{"compound": "Al7P3AsSb3", "space_group": "R3m, No. 160", "method": "DFT-r2SCAN", "remark": "without LO-TO splitting", "ω_max(Γ) [1/cm]": 448}
{"compound": "Sc2Pd2HgAu", "space_group": "Amm2", "method": "PET-MAD-S 1.6 (machine-learned potential)", "heat of formation [eV atom⁻¹]": -0.8}
{"compound": "VRuPtAu", "space_group": "Pmmm", "system": "+3% biaxial strain in the (100) plane", "method": "DFT-r2SCAN", "remark": "doubtful", "lowest zone-centre optic mode frequency (negative when imaginary) [1/cm]": 74.11}
{"compound": "Zn3Se2Te", "space_group": "Pmm2, No. 25", "method": "evGW@r2SCAN", "theoretical E_gap [eV]": 2.4}
{"compound": "GaAl3N3Sb", "space_group": "Cm, No. 8", "method": "DFT (LDA)", "theoretical E_gap [eV]": 0.0}
{"compound": "Ca3MgPAsI2", "space_group": "Pm, No. 6", "method": "DFT (LDA)", "cell volume per atom [Å^3/atom]": 27}
{"compound": "Pd9Mg2Cd", "space_group": "P-3m1", "method": "DFT-r2SCAN", "remark": "without LO-TO splitting", "ω_max(Γ) [1/cm]": 251}
{"compound": "LaCd2SnGe", "space_group": "I4mm, No. 107", "system": "lattice fixed to that of LaAg2SnGe", "method": "DFT-r2SCAN", "mean nearest-neighbour distance [Å]": 2.771, "average Cd-site bond length (4 nearest neighbors) [Å]": 2.742}
{"compound": "Ca3AlO", "space_group": "Pm-3m", "system": "-0.5% uniaxial strain along [110]", "method": "DFT-PBEsol", "N(E) within ~0.2 eV of EF [states/eV per atom]": 0.714}
{"compound": "AuCd", "space_group": "R-3m", "method": "DFT-r2SCAN", "N(E) within ~0.2 eV of EF [states/eV per atom]": 0.304, "Voigt–Reuss–Hill shear modulus [GPa]": 13.91, "E_Hill [GPa]": 39.88, "C11 [GPa]": 106.3, "C12 [GPa]": 84.65, "C13 [GPa]": 95.84}
{"compound": "In4PAs2Sb", "space_group": "P-42m, No. 111", "method": "DFT-r2SCAN", "C44 [GPa]": 35.29, "Poisson's ratio (Voigt–Reuss–Hill average)": 0.287, "theoretical Vickers hardness (Hv, empirical model) [GPa]": 4.070, "isotropic aggregate VP [km/s]": 4.096, "polycrystalline transverse sound velocity [km/s]": 2.238, "θD^el [K]": 240.8}
{"compound": "HfAuCuZn", "space_group": "F-43m, No. 216", "method": "DFT (LDA)", "N(E) within ~0.2 eV of EF [states/eV per atom]": 0.330, "average electron speed at the Fermi level [10⁵ m/s]": 6.060}
{"compound": "MgTa2O6", "space_group": "P42/mnm", "system": "-1.5% biaxial strain in the (001) plane", "method": "DFT-PBEsol", "lowest zone-centre optic mode frequency (negative when imaginary) [1/cm]": 34.01, "direction-averaged optical dielectric constant": 5.158, "direction-averaged n(0)": 2.271, "double refraction (ne − no)": 0.111, "observed": "unstrained MgTa2O6 (P42/mnm): refractive index = 2.18 (along c, direct focusing in a polarizing microscope)"}
{"compound": "OsPdAs", "space_group": "F-43m, No. 216", "method": "DFT-HSE06", "C44 [GPa]": 73.87, "Poisson's ratio (Voigt–Reuss–Hill average)": 0.321, "isotropic aggregate VP [km/s]": 5.148, "polycrystalline transverse sound velocity [km/s]": 2.644, "θD^el [K]": 352.1}
{"compound": "Hg5SSeTe3", "space_group": "R3m, No. 160", "system": "under uniaxial strain of +1% in the [0001] direction", "method": "DFT-PBEsol", "lowest zone-centre optic mode frequency (negative when imaginary) [1/cm]": 14.97}
{"compound": "Rb2PbF2Cl2", "space_group": "I4/mmm", "method": "SevenNet-l3i5 (machine-learned potential)", "Voigt–Reuss–Hill shear modulus [GPa]": 11.19, "E_Hill [GPa]": 28.66, "C11 [GPa]": 56.41, "C12 [GPa]": 13.89, "C13 [GPa]": 7.59, "C33 [GPa]": 33.28}
{"compound": "Hf2TiCN", "space_group": "R3m, No. 160", "method": "DFT-HSE06", "N(E) within ~0.2 eV of EF [states/eV per atom]": 0.446}
{"compound": "BFCl2", "space_group": "Cmcm, No. 63", "system": "3 GPa", "method": "HSE06+D3", "remark": "without LO-TO splitting", "ω_max(Γ) [1/cm]": 1276}
{"compound": "Be2F3I", "space_group": "Cm, No. 8", "method": "HSE06+D3", "lowest zone-centre optic mode frequency (negative when imaginary) [1/cm]": 39.33}
{"compound": "WSn3S3Se5", "space_group": "P3m1", "method": "r2SCAN+rVV10", "lowest zone-centre optic mode frequency (negative when imaginary) [1/cm]": 15.71}
{"compound": "Ga5AlP5As", "space_group": "P3m1, No. 156", "method": "MN12-SX", "theoretical smallest direct gap [eV]": 2.039}
{"compound": "Li2In", "space_group": "I4/mmm, No. 139", "system": "lattice fixed to that of Mg2In", "method": "DFT-PBEsol", "bulk resistivity at room temperature [uOhm cm]": 15}
{"compound": "TaHfS3Se", "space_group": "P3m1, No. 156", "method": "r2SCAN+rVV10", "cell volume per atom [Å^3/atom]": 22}
{"compound": "SrAgSCl", "space_group": "P4/nmm, No. 129", "system": "under uniaxial strain of -1.2% in the [001] direction", "method": "DFT-r2SCAN", "a [Å]": 4.458, "c-axis length [Å]": 9.245, "crystallographic density Dx [g/cm3]": 4.753, "mean nearest-neighbour distance [Å]": 2.793, "minimum first-shell distance around S [Å]": 2.695, "distance from sulfur to the furthest atom in its first coordination sphere [Å]": 2.695}
{"compound": "MgCd3Te2S2", "space_group": "Fmm2, No. 42", "method": "DFT-r2SCAN", "cell volume per atom [Å^3/atom]": 29}
{"compound": "Cd2SiGePSbAs2", "space_group": "P1, No. 1", "method": "DFT-PBEsol", "polycrystalline transverse sound velocity [km/s]": 2.373, "θD^el [K]": 270.0}
{"compound": "Ba2YAg5S6", "space_group": "C2/m, No. 12", "system": "biaxial ε∥ = +1%, (010) plane", "method": "DFT-PBEsol", "cell volume per atom [Å^3/atom]": 22}
{"compound": "NiPd3In2", "space_group": "P-3m1, No. 164", "method": "DFT-PBEsol", "heat of formation [eV atom⁻¹]": -0.4}
{"compound": "CsBeAs", "space_group": "P4/nmm, No. 129", "method": "DFT (LDA)", "remark": "doubtful: it includes the strain energy of another functional's geometry", "ΔE (vs. C2/m phase) [meV atom⁻¹]": 86.95}
{"compound": "Cu2SiO4", "space_group": "I-42d", "system": "+1.6% biaxial strain in the (001) plane, other dimensions held", "method": "PET-OMat-S (machine-learned potential)", "strain energy per atom [meV atom⁻¹]": 5.765, "mean in-plane stress (negative in compression) [GPa]": 4.850}
{"compound": "Cd2Mg5S7", "space_group": "R3m, No. 160", "method": "MACE-MPA-0+D3(BJ) (machine-learned potential)", "cell volume per atom [Å^3/atom]": 23}
{"compound": "Li2CdGeSe2Te2", "space_group": "Fmm2", "system": "+1% biaxial strain in the (010) plane", "method": "DFT-r2SCAN", "lowest zone-centre optic mode frequency (negative when imaginary) [1/cm]": 43.46}